formula & space group & case & method & remark & result & measured \\
\hline
triclinic C8H12S4 & No. 2 & - & rVV10 & doubtful & b-axis lattice constant 6.685 Å & - \\
monoclinic FeRuSr2O6 & No. 12 & -0.5% uniaxial strain along [100] & HSE06 hybrid DFT & - & b-axis lattice constant 5.539 Å; cell parameter along the c axis 5.558 Å; crystal density 5.931 g/cm^3; mean distance to the closest neighbouring atom 2.064 Å; minimum distance from O to its nearest neighbors 1.933 Å; longest center-to-vertex distance in the O coordination polyhedron 2.001 Å & - \\
orthorhombic CO2 & No. 62 & at 1 GPa & HSE06+D3 & - & b-axis lattice constant 5.108 Å; cell parameter along the c axis 3.657 Å; crystal density 1.762 g/cm^3; mean distance to the closest neighbouring atom 1.162 Å; minimum distance from O to its nearest neighbors 1.162 Å; longest center-to-vertex distance in the O coordination polyhedron 1.162 Å & CO2 (cubic, Pa-3) at ambient pressure: density 1.56 g/cm³ (194 K) \\
triclinic C3H6N10O3 & No. 1 & - & r2SCAN+D3(BJ) & - & b-axis lattice constant 6.901 Å; cell parameter along the c axis 7.800 Å; crystal density 1.885 g/cm^3; mean distance to the closest neighbouring atom 1.189 Å; minimum distance from O to its nearest neighbors 0.998 Å & a = 3.994, b = 6.999, c = 7.979 Å (single crystal, 296 K, single-crystal XRD, on the paper's own axes) \\
C5H8NO3PS & P21/c & at 1.5 GPa & r2SCAN+D3(BJ) & doubtful: two programs disagree under rVV10 & b-axis lattice constant 10.58 Å; cell parameter along the c axis 8.916 Å & - \\
monoclinic C13H10N4S5 & No. 5 & at 0.5 GPa & r2SCAN+D3(BJ) & - & b-axis lattice constant 5.585 Å; cell parameter along the c axis 6.629 Å; crystal density 1.688 g/cm^3; mean distance to the closest neighbouring atom 1.233 Å; minimum distance from N to its nearest neighbors 1.019 Å; longest center-to-vertex distance in the N coordination polyhedron 1.447 Å & - \\
monoclinic Ag3AuZn & No. 8 & Cm order with 100% unlike pairs & r2SCAN meta-GGA & - & b-axis lattice constant 4.060 Å; crystal density 11.67 g/cm^3; mean distance to the closest neighbouring atom 2.791 Å & - \\
monoclinic C8H8BrNO2 & No. 4 & - & r2SCAN+D3(BJ) & - & b-axis lattice constant 9.083 Å; cell parameter along the c axis 11.84 Å; crystal density 1.861 g/cm^3; mean distance to the closest neighbouring atom 1.185 Å; lattice angle β of the conventional cell 97.56 deg; minimum distance from N to its nearest neighbors 1.008 Å & a = 3.985, b = 9.108, c = 12.141 Å (single crystal, 296 K, single-crystal X-ray diffraction, on the paper's own axes) \\
W2Si3C5 & Imm2 & +3% uniaxial strain along [010] & r2SCAN meta-GGA & - & b-axis lattice constant 15.95 Å & - \\
orthorhombic C2H2N2O & No. 62 & at 2 GPa & HSE06+D3 & doubtful: two programs disagree under rVV10 & b-axis lattice constant 4.887 Å & C2H2N2O (Pnma): a = 8.519, b = 5.427, c = 7.235 Å (single crystal, 293 K, single-crystal X-ray diffraction, on the paper's own axes) \\
triclinic C14H22CuN4 & No. 2 & - & r2SCAN+D3(BJ) & - & b-axis lattice constant 8.827 Å; cell parameter along the c axis 10.61 Å; crystal density 1.550 g/cm^3; mean distance to the closest neighbouring atom 1.136 Å; minimum distance from C to its nearest neighbors 1.080 Å; longest center-to-vertex distance in the C coordination polyhedron 1.510 Å & a = 7.916, b = 8.889, c = 10.77 Å (single crystal, 173 K, single-crystal diffraction, on the paper's own axes) \\
monoclinic Bi2ScSeS3Cl & No. 8 & -0.75% biaxial strain in the (001) plane & HSE06 hybrid DFT & - & b-axis lattice constant 3.805 Å & - \\
orthorhombic C8O4Te2 & No. 58 & +1% biaxial strain in the (001) plane & HSE06+D3 & doubtful: two programs disagree under rVV10 & b-axis lattice constant 8.953 Å & - \\
orthorhombic ZnPdRuBa2 & No. 44 & - & r2SCAN meta-GGA & doubtful & b-axis lattice constant 9.722 Å; cell parameter along the c axis 5.959 Å; mean Ba-site bond distance (CN = 15) 3.556 Å & - \\
Pu & Fddd & - & r2SCAN meta-GGA & - & b-axis lattice constant 5.575 Å; crystal density 23.45 g/cm^3; mean distance to the closest neighbouring atom 2.388 Å; minimum distance from Pu to its nearest neighbors 2.388 Å; longest center-to-vertex distance in the Pu coordination polyhedron 2.388 Å & density 17.14 g/cm³ (γ, face-centered orthorhombic) \\
orthorhombic AuCaBa2 & No. 59 & - & r2SCAN meta-GGA & - & b-axis lattice constant 11.32 Å; cell parameter along the c axis 7.447 Å; crystal density 4.735 g/cm^3; mean distance to the closest neighbouring atom 3.168 Å & - \\
monoclinic C10H16N2O3S4 & No. 15 & - & r2SCAN+D3(BJ) & doubtful: two programs disagree under rVV10 & b-axis lattice constant 3.984 Å & - \\
Co2AlInO8 & P-1 & no spin & r2SCAN meta-GGA & doubtful & b-axis lattice constant 5.050 Å & - \\
CaPbCu4O6 & P21/m & - & r2SCAN meta-GGA & - & b-axis lattice constant 10.37 Å; cell parameter along the c axis 8.075 Å; crystal density 6.275 g/cm^3; mean distance to the closest neighbouring atom 1.938 Å; lattice angle β of the conventional cell 90.38 deg & - \\
triclinic C8H6N2O2Se4 & No. 2 & - & r2SCAN+D3(BJ) & doubtful & b-axis lattice constant 6.009 Å & - \\
SiTe & Cmc21 & +1.5% uniaxial strain along [001] & r2SCAN+rVV10 & doubtful: two programs disagree under rev-vdW-DF2 & b-axis lattice constant 14.67 Å & - \\
C8H10 & Pbca & -3% biaxial strain in the (100) plane & HSE06+D3 & - & b-axis lattice constant 16.06 Å; crystal density 1.066 g/cm^3; mean distance to the closest neighbouring atom 1.100 Å; minimum distance from C to its nearest neighbors 1.066 Å; longest center-to-vertex distance in the C coordination polyhedron 1.202 Å & C8H10 (Pbca): a = 5.953, b = 16.743, c = 7.059 Å (150 K, diffraction, on the paper's own axes) \\